C8H10BrN3O2 (Cc): theory against experiment

Volume. Calculations give 9.56 Å³/atom with r²SCAN+rVV10. In the lab it is 9.86 Å³/atom (100 K, diffraction).